DFT results

Crystal & Space group & System & Theory & Remark & Result & measured \\
\hline
Sr2Sc2O5 & P4/mmm, #123 & biaxially strained by -2.25% in the (100) plane & HSE06 hybrid DFT & - & lattice constant c 7.675 Å; density 4.517 g/cm³; mean distance to the nearest neighbour 2.163 Å; shortest distance from Sc to its first shell of neighbours 1.928 Å; longest distance from Sc to its first shell of neighbours 2.092 Å; strain normal to the (100) plane 2.487 % & - \\
Li2EuGeS4 & I-42m, #121 & biaxially strained by +0.75% in the (100) plane & GGA-PBEsol & - & lattice constant c 7.504 Å; density 3.844 g/cm³; mean distance to the nearest neighbour 2.375 Å; shortest distance from S to its first shell of neighbours 2.227 Å; longest distance from S to its first shell of neighbours 2.432 Å; strain normal to the (100) plane -0.439 % & unstrained Li2EuGeS4 (tetragonal, I-42m): a = 6.545, c = 7.696 Å (173 K), density = 3.694 g/cm³ (173 K, calculated from X-ray cell) \\
wurtzite InP & P63mc & -1.6% biaxial strain in the (10-10) plane & HSE06 hybrid DFT & - & lattice constant c 6.722 Å; density 4.815 g/cm³; mean distance to the nearest neighbour 2.534 Å; shortest distance from P to its first shell of neighbours 2.534 Å; longest distance from P to its first shell of neighbours 2.546 Å; strain normal to the (10-10) plane 1.179 % & InP (P63mc): a = 4.142, c = 6.801 Å (nanostructure, X-ray diffraction); unstrained InP (F-43m): density = 4.81 g/cm³ \\
Ta4Nb3W & P4/mmm, #123 & ε_[100] = -0.8%, uniaxial & r2SCAN meta-GGA & - & lattice constant c 13.22 Å; density 13.91 g/cm³; mean distance to the nearest neighbour 2.830 Å; shortest distance from W to its first shell of neighbours 2.802 Å; longest distance from W to its first shell of neighbours 2.802 Å; mean transverse strain 0.315 % & - \\
Ga2Al5P4As3 & R3m & +1% biaxial strain in the (10-10) plane & HSE06 hybrid DFT & - & lattice constant c 68.05 Å; density 3.399 g/cm³; mean distance to the nearest neighbour 2.401 Å; shortest distance from As to its first shell of neighbours 2.430 Å; longest distance from As to its first shell of neighbours 2.474 Å; strain normal to the (10-10) plane -0.605 % & - \\
ordered CdSe0.5Te0.5 & P-4m2, #115 & ε_[100] = +2%, uniaxial & r2SCAN meta-GGA & - & lattice constant c 6.233 Å; density 5.569 g/cm³; mean distance to the nearest neighbour 2.723 Å; shortest distance from Te to its first shell of neighbours 2.816 Å; longest distance from Te to its first shell of neighbours 2.823 Å; mean transverse strain -0.713 % & - \\
stannite Cu2HgGeS4 & I-42m, #121 & biaxially strained by +2% in the (100) plane & HSE06 hybrid DFT & - & lattice constant c 10.81 Å; density 5.356 g/cm³; mean distance to the nearest neighbour 2.312 Å; shortest distance from Hg to its first shell of neighbours 2.568 Å; longest distance from Hg to its first shell of neighbours 2.568 Å; strain normal to the (100) plane -2.421 % & unstrained Cu2HgGeS4 (stannite, I-42m): a = 5.49, c = 10.55 Å (300 K), density = 5.53 g/cm³ (300 K, X-ray) \\
Hg3ZnS2Se2 & P3m1 & - & r2SCAN meta-GGA & doubtful & lattice constant c 13.92 Å & - \\
Cd3HgS4 & R3m & +3% biaxial strain in the (11-20) plane & r2SCAN meta-GGA & - & lattice constant c 42.03 Å; density 5.238 g/cm³; mean distance to the nearest neighbour 2.573 Å; shortest distance from Hg to its first shell of neighbours 2.585 Å; longest distance from Hg to its first shell of neighbours 2.598 Å; strain normal to the (11-20) plane -2.940 % & - \\
In6WO12 & R-3 & -1.5% biaxial strain in the (11-20) plane & HSE06 hybrid DFT & - & lattice constant c 8.815 Å; density 7.666 g/cm³; mean distance to the nearest neighbour 2.014 Å; shortest distance from In to its first shell of neighbours 2.062 Å; longest distance from In to its first shell of neighbours 2.319 Å; strain normal to the (11-20) plane 1.591 % & unstrained In6WO12 (R-3): a = 9.494, c = 8.952 Å \\
NaPtTl2F6 & I4/mmm, #139 & - & r2SCAN meta-GGA & doubtful & lattice constant c 8.979 Å & - \\
ordered PbS0.2Te0.8 & R-3m, #166 & biaxially strained by +0.75% in the (11-20) plane & r2SCAN meta-GGA & - & lattice constant c 55.96 Å; density 7.849 g/cm³; mean distance to the nearest neighbour 3.191 Å; shortest distance from S to its first shell of neighbours 3.045 Å; longest distance from S to its first shell of neighbours 3.090 Å; strain normal to the (11-20) plane -0.542 % & - \\